Q: What does r²SCAN give for TaMo2ReS8 [P2/m] (remark: doubtful: it includes the strain energy of another functional's geometry)?
A: The formation energy per atom is -0.7 eV atom⁻¹.

Q: What does GGA-PBEsol give for Pb5SnS4Se2 [P1] (+1% biaxial strain in the (001) plane)?
A: The mean atomic volume is 27 Å3/atom.

Q: What does GFN1-xTB (tight binding) give for CoNi<sub>3</sub>Si<sub>8</sub> [C2/m] (+0.5% axial strain in the [010] direction)?
A: The mean atomic volume is 15 Å3/atom.

Task: estimate the r²SCAN result for ordered W<sub>0.75</sub>Mo<sub>0.25</sub>TiSi<sub>2</sub> [Pm].
Answer: average DOS within approximately ±0.4 eV of the Fermi level 0.583 states/eV per atom

Task: estimate the GGA-PBEsol result for PtInAl<sub>2</sub> [P-3m1].
Answer: formation energy per atom -0.5 eV atom⁻¹

Task: estimate the LDA result for TiWTaC<sub>3</sub> [P3m1] (under biaxial strain of -1.5% in the (0001) plane).
Answer: average DOS within approximately ±0.2 eV of the Fermi level 0.344 states/eV per atom

As measured, RuSb2 (Pnnm) has a volume of 21.05 Å³/atom (diffraction).
Task: estimate the GGA-PBEsol result for marcasite-type RuSb2 [Pnnm].
Answer: mean atomic volume 21 Å3/atom

Experimentally, ZnTe (zincblende, F-43m) has a formation enthalpy of -120.5 kJ/mol (298 K).
Task: estimate the MACE-MPA-0 (machine-learned potential) result for wurtzite zinc telluride.
Answer: formation energy per atom -0.5 eV atom⁻¹

Q: What does Stillinger-Weber (force field) give for ordered HgS<sub>0.375</sub>Se<sub>0.375</sub>Te<sub>0.25</sub> [P3m1]?
A: The elastic constant C<sub>44</sub> is 17.02 GPa.

Task: estimate the r2SCAN+rVV10 result for Ti3V2CN4 [R-3m].
Answer: calculated band-gap energy 0.0 eV

Task: estimate the GGA-PBEsol result for ordered Zn<sub>0.5</sub>Cd<sub>0.5</sub>Ni<sub>2</sub>O<sub>4</sub> [F-43m].
Answer: magnetic moment 0.3 μB/atom

Task: estimate the rev-vdW-DF2 result for Mn<sub>2</sub>PBr [R3m] (under an applied pressure of 3 GPa).
Answer: Fermi velocity averaged over the Fermi surface 2.143 10⁵ m/s and maximum atom-resolved spin moment 3.317 μ_B

Task: estimate the GGA-PBEsol result for Zr<sub>4</sub>Sn<sub>2</sub>CN [P-3m1].
Answer: average DOS within approximately ±0.2 eV of the Fermi level 0.406 states/eV per atom

Q: What does GGA-PBEsol give for a two-dimensional structure of tungsten disulfide?
A: The cell length a is 3.146 angstrom, the nearest-neighbor distance averaged over all atoms is 2.399 angstrom, the vertical distance between the top and bottom atoms is 3.136 angstrom, the smallest first-neighbour distance of tungsten is 2.399 angstrom and the longest center-to-vertex distance in the W coordination polyhedron is 2.399 angstrom.

Task: estimate the GGA-PBE result for NbWSe<sub>4</sub> [P-6m2] (-4.5% axial strain in the [1-100] direction).
Answer: average DOS within approximately ±0.2 eV of the Fermi level 0.466 states/eV per atom

Q: What does PBE+D3(BJ) give for Ga<sub>2</sub>S<sub>2</sub>Se [P-3m1] (at the lattice parameters of Sc<sub>2</sub>S<sub>2</sub>Se)?
A: The calculated band-gap energy is 0.0 eV.

When TiO2 (phase not stated) is measured, the band gap is 3.2 eV (pure).
Q: What does GW (G₀W₀@PBE) give for TiO2 [P42/nmc]?
A: The calculated band-gap energy is 3.8 eV.

Task: estimate the r2SCAN+D3(BJ)-ATM result for MgZnHgTe<sub>3</sub> [C222<sub>1</sub>] (remark: doubtful: it includes the strain energy of another functional's geometry).
Answer: ΔE vs. Imm2 order -0.393 meV atom⁻¹

Task: estimate the GGA-PBE result for Ge3Si [C2/m] (-2% biaxial strain in the (001) plane).
Answer: elastic strain energy 8.487 meV atom⁻¹ and average in-plane stress (tensile positive) -3.014 GPa

Task: estimate the r2SCAN+SOC result for TiNbRu2 [P4/mmm].
Answer: average DOS within approximately ±0.2 eV of the Fermi level 0.670 states/eV per atom and Fermi velocity averaged over the Fermi surface 3.788 10⁵ m/s

Q: What does GGA-PBEsol give for Bi<sub>3</sub>AlO<sub>6</sub> [R3]?
A: The formation energy per atom is -1.6 eV atom⁻¹.

Task: estimate the GGA-PBE result for PbCd<sub>4</sub>Se<sub>5</sub> [Imm2] (under biaxial strain of +0.75% in the (010) plane).
Answer: mean atomic volume 32 Å3/atom

Task: estimate the rSCAN result for Ba4GeSeTe4 [R3m].
Answer: conduction-band effective mass 0.36 mₑ

Task: estimate the EAM (force field) result for FePtNi6 [P4/mmm] (-1.5% biaxial strain in the (001) plane).
Answer: elastic strain energy 2.782 meV atom⁻¹ and average in-plane stress (tensile positive) -2.787 GPa